We ran LDA on CdGeSe2 [I4/mcm, #140] (remark: doubtful: it relaxed to a cell whose proportions differ from the given one's by over 8%; without LO-TO splitting) and found that its highest Γ-point phonon frequency is 236 cm^-1.

When TaSbS5 [I4mm, #107] is calculated with AM05, the computed energy gap is 0.00 eV.

We ran PBE+U on Ca3Mn2O5 [Immm, #71] and found that its E_form is -2.60 eV atom⁻¹.

We ran LDA on Cu2BiBr [P-6m2, #187] and found that its E_form is 0.05 eV atom⁻¹.

When a two-dimensional structure of Sn2GeSe6 is calculated with PBEsol (remark: without LO-TO splitting), the highest Γ-point phonon frequency is 275 cm^-1.

We ran revPBE+D3 on cuprite (Cu2O) (+2.4% biaxial strain in the (111) plane, other dimensions held) and found that its min. optical phonon freq. at Γ (imag. as negative) is 30.61 cm^-1.

When theta-Al2O3 (-4.5% biaxial strain in the (001) plane) is calculated with PBEsol, the computed energy gap is 4.96 eV. When unstrained Al2O3 (θ, C2/m) is measured, the band gap is 7.4 eV.

We ran PBE on ZrTiN2O [Cm, #8] (at 5 GPa) and found that its computed Eg^dir is 1.512 eV.

We ran PET-MAD-S 1.6 (machine-learned potential) on alpha-quartz-type GaAsO4 (+1.6% biaxial strain in the (10-10) plane) and found that its energy difference ΔE with respect to the unstrained lattice is 1.681 meV per atom and its mean in-plane stress σ∥ (positive = tensile) is 1.240 GPa.

We ran PBE on YLaAl2O6 [P-3m1, #164] and found that its computed energy gap is 3.41 eV.

When TiMoS2Te2 [P3m1, #156] is calculated with PBEsol, the computed energy gap is 0.00 eV.

When Hf3Nb2Mo3N8 [Pm, #6] (-1.5% uniaxial strain along [100]) is calculated with PBEsol, the a is 4.979 Å, the b-axis lattice constant is 2.959 Å, the unit-cell parameter c is 11.51 Å, the crystallographic density Dx is 10.97 g/cm^3, the mean NN distance is 2.193 Å and the min. Hf–1NN distance is 2.208 Å.

We ran PBE0@PBE on Ge3Si3N8 [Imm2, #44] (+3% biaxial strain in the (001) plane, other dimensions held) and found that its computed Eg^dir is 3.863 eV.

We ran PW91 on YSc2N3 [P-3m1] and found that its E_form is -2.11 eV atom⁻¹.

When ScBiAl2O6 [P4/mmm, #123] is calculated with r2SCAN, the CBM effective mass is 1.30 m₀.

We ran HSE03 on a two-dimensional structure of BiSbSeTe2 and found that its computed Eg^dir is 1.308 eV.

We ran PBE on half-Heusler NiMnSb [F-43m] (-1.2% uniaxial strain along [001]) and found that its net magnetic moment μ is 1.33 μB per atom. In the lab, unstrained NiMnSb (F-43m) shows a saturation moment per atom of 1.4 μB (ground state).

When WMoN2 [P3m1, #156] is calculated with PBE, the V/N is 11.9 Å3/atom.

When tetragonal BaTiO3 [P4mm, #99] (+2.4% biaxial strain in the (100) plane, other dimensions held) is calculated with rigid-ion Morse (force field) (remark: doubtful; without LO-TO splitting), the highest Γ-point phonon frequency is 612 cm^-1. Measurements on unstrained BaTiO3 (tetragonal perovskite, P4mm) find a highest zone-centre phonon of 520 cm⁻¹ (powder, 300 K, Raman spectroscopy).

When La3AlB [Pm-3m, #221] is calculated with LDA+SOC, the density of electronic states g(E) within roughly 0.2 eV on either side of the Fermi level is 1.042 states/eV per atom.

When a two-dimensional structure of W2MoS5Se (+0.5% uniaxial strain along a shortest lattice vector) is calculated with PBEsol, the energy difference ΔE with respect to the unstrained lattice is 0.283 meV per atom and the uniaxial stress (tension positive) is 0.684 N/m.

We ran LAK on GaIn2 [I4/mmm, #139] and found that its density of electronic states g(E) within roughly 0.2 eV on either side of the Fermi level is 0.366 states/eV per atom.

When NiFeSe2 [P-4m2] is calculated with r2SCAN (remark: not the ground state; doubtful: it includes the strain energy of another functional's geometry), the E_form is -0.25 eV atom⁻¹.

We ran PBEsol on In2Ga3P5 [R3m, #160] and found that its CBM effective mass is 0.11 m₀.

We ran LDA on MgSnN2 [R3m, #160] (on the lattice of MgGeN2) (remark: doubtful; without LO-TO splitting) and found that its highest Γ-point phonon frequency is 783 cm^-1.

When WMo [Cmmm, #65] (+1% biaxial strain in the (001) plane) is calculated with LDA, the computed energy gap is 0.00 eV.

When WNi [R-3m, #166] is calculated with PBE, the density of electronic states g(E) within roughly 0.2 eV on either side of the Fermi level is 1.082 states/eV per atom and the avg. Fermi velocity vF is 4.273 10⁵ m/s.

When MnPtAgGa [F-43m, #216] is calculated with MACE-MPA-0 (machine-learned potential), the V/N is 15.7 Å3/atom.

When Ti2MoAlC2 [P63mc, #186] (-1% biaxial strain in the (11-20) plane) is calculated with r2SCAN, the density of electronic states g(E) within roughly 0.4 eV on either side of the Fermi level is 0.330 states/eV per atom, the energy difference ΔE with respect to the unstrained lattice is 3.424 meV per atom and the mean in-plane stress σ∥ (positive = tensile) is -4.392 GPa.

We ran PBEsol on GaAl2Sb3 [Imm2, #44] (remark: without LO-TO splitting) and found that its highest Γ-point phonon frequency is 313 cm^-1.

We ran PBE0 on ScAsO4 [I-4, #82] and found that its computed energy gap is 7.16 eV.

When TiWAl2 [Pmmm, #47] (+6.75% shear strain between [001] and [010]) is calculated with rev-vdW-DF2, the density of electronic states g(E) within roughly 0.2 eV on either side of the Fermi level is 0.531 states/eV per atom and the avg. Fermi velocity vF is 4.093 10⁵ m/s.